Computed values

Calculations on a (100)-oriented film of GaAl2As3 (approximately 10 Å thick, {110} in cubic notation, with phosphorus replacing the outermost arsenic) with DFT-PBEsol yield an IP of 5.35 eV.

Calculations on the (11-20) surface plane of rhombohedral BeSnAs2 [No. 160] (4.0 Å thick) with DFT-HSE06 yield an IP of 5.62 eV.

Calculations on a 2D form of Janus SnSSe (4 layers thick) with DFT-PBEsol (remark: doubtful) yield an IP of 6.36 eV.

With PBE0@PBE, we obtain for the (110) surface of AlN [F-43m] (4.7 Å film) an IP of 6.48 eV. When AlN (P63mc) is measured, the ionisation energy is 9.5 eV (air-exposed epitaxial film, unchanged after sputter and anneal, synchrotron ARUPS).

With DFT-PBE, we obtain for the (100) surface plane of orthorhombic Ga2AlNP2 [No. 44] (3.6 Å thick) an IP of 5.24 eV.

With DFT-r2SCAN, we obtain for the (11-20) surface of CdZnTe2 [P3m1] (13.3 Å film) an IP of 5.50 eV.

With DFT-PBE, we obtain for a 2D form of MgSnIBr5 (remark: doubtful) an IP of 6.83 eV.

With DFT (LDA), we obtain for the (0001) surface of 4H-Ge [P63/mmc] (20.0 Å film, hydrogen-capped) an IP of 3.76 eV.

Calculations on the (100) surface plane of monoclinic yttrium tantalate (YTaO4) [No. 4] (15.3 Å thick) with DFT-PBEsol yield an IP of 6.82 eV.

Calculations on a 2D form of 2H epsilon-gallium selenide (2 layers thick) with optB86b-vdW yield an IP of 5.61 eV. Measurements on GaSe (P-6m2) find an ionisation energy of 5.4 eV (ultraviolet photoemission in ultrahigh vacuum).

With rev-vdW-DF2, we obtain for a 2D form of orthorhombic thallium fluoride [No. 57] (2 layers thick) an IP of 5.84 eV.

Calculations on a 2D form of monoclinic WMoTe4 [No. 8] (2 layers thick) with DFT (LDA) (remark: doubtful) yield an IP of 5.01 eV.

With DFT-r2SCAN, we obtain for the (010) surface plane of monoclinic SnGeSb2Te5 [No. 8] (12.4 Å thick) an IP of 4.66 eV.

Calculations on the (11-20) surface of Al2CS [P3m1] (8.6 Å film) with DFT-PBEsol yield an IP of 4.76 eV.

With DFT-PBEsol, we obtain for the (100) surface plane of monoclinic magnesium metasilicate (MgSiO3) [No. 12] (15.5 Å thick) an IP of 6.55 eV.

Calculations on the (010) surface plane of monoclinic GeSiO4 [No. 9] (13.3 Å thick) with DFT-PBEsol yield an IP of 6.84 eV.

With rSCAN, we obtain for the (010) surface of SnGeSb2Se2Te3 [Cm] (5.9 Å film) an IP of 4.55 eV.

Calculations on the (110) surface of zinc-blende SiGe [F-43m] (9.9 Å film, hydrogen-capped) with HSEsol yield an IP of 4.98 eV.

With DFT-PBE, we obtain for the (11-20) surface plane of rhombohedral zinc silicon nitride (ZnSiN2) [No. 166] (5.7 Å thick) an IP of 5.39 eV.

Calculations on the (010) surface plane of alpha-vanadium pentoxide (11.6 Å thick) with PBE+U yield an IP of 6.58 eV.

Calculations on a 2D form of monoclinic Sn2S3Se [No. 11] (1-layer) with rev-vdW-DF2 yield an IP of 6.42 eV.

With DFT-HSE06, we obtain for a sheet of α-GeSe [Pnma] (2 layers) an IP of 4.82 eV. Measurements on GeSe (orthorhombic layered, Pnma) find an ionisation energy of 5.48 eV (XPS).

With vdW-DF-cx, we obtain for a 2D form of trigonal Ga2TeSe [No. 164] (3 layers thick) (remark: doubtful) an IP of 5.22 eV.

Calculations on a 2D form of Sb4S3Te3 with DFT-PBE yield an IP of 5.28 eV.

Calculations on the (001) surface of rutile TiO2 [P42/mnm] (5.9 Å film) with DFT-PBEsol yield an IP of 6.86 eV. Experiment gives it an ionisation energy of 7.57 eV (single crystal, (001) face, UPS work function plus XPS valence-band edge).

Calculations on the (001) surface of rutile HfO2 [P42/mnm] (4.8 Å film) with DFT-PBE yield an IP of 4.74 eV.

Calculations on a 2D form of BiSbSeTe2 with DFT-PBE yield an IP of 5.06 eV.

With PBE+D3(BJ), we obtain for the (11-20) surface of K2ClBr [R-3m] (9.0 Å film) an IP of 5.67 eV.

With DFT-PBE, we obtain for a 2D form of monoclinic Sn3S2Se4 [No. 12] (2 layers thick) an IP of 6.19 eV.

With PBE+D3(BJ), we obtain for the (11-20) surface of GaAl2PAs2 [P3m1] (5.9 Å film) an IP of 5.34 eV.

With PBE+D3(BJ), we obtain for a 2D form of monoclinic TiSn2S6 [No. 12] (1-layer) an IP of 6.39 eV.

Calculations on the (110) surface plane of monoclinic Pb2Sn4Se3Te3 [No. 10] (3.8 Å thick) with DFT-PBE yield an IP of 4.38 eV.